Simulation summary

Calculations on V2MoCr (R-3m) with DFT-r2SCAN yield a shear modulus of 83.1 GPa, a Young's modulus of 210 GPa, a Poisson ratio of 0.26, a density of 7.65 g/cm³, a hydrostatic bulk modulus of 144 GPa and a universal anisotropy index of 0.49.
With DFT-r2SCAN, we obtain for Mg2ZrPt5 (I4/mmm, no. 139) a shear modulus of 83.7 GPa, a Young's modulus of 217 GPa, a Poisson ratio of 0.30, a density of 14.6 g/cm³, a hydrostatic bulk modulus of 179 GPa and a universal anisotropy index of 0.63.
Calculations on Cu2SiTe3 (Cc, no. 9) with r2SCAN+rVV10 yield a shear modulus of 28.8 GPa, a Young's modulus of 74.7 GPa, a Poisson ratio of 0.30, a density of 5.82 g/cm³, a hydrostatic bulk modulus of 61.6 GPa and a universal anisotropy index of 0.71. Experimentally, Cu2SiTe3 (phase not stated) has a density of 5.47 g/cm³.
With r2SCAN+rVV10, we obtain for CO2-I a shear modulus of 6.2 GPa, a Young's modulus of 16.0 GPa, a Poisson ratio of 0.29, a density of 1.81 g/cm³, a hydrostatic bulk modulus of 12.7 GPa and a universal anisotropy index of 0.25. Experiment gives CO2 (Pa-3) a Young's modulus of 13.12 GPa (solid, 80 K), a Poisson's ratio of 0.26 (80 K), a density of 1.56 g/cm³ (cubic, 194 K) and a bulk modulus of 6 GPa (I, high-pressure phase, zero-pressure value).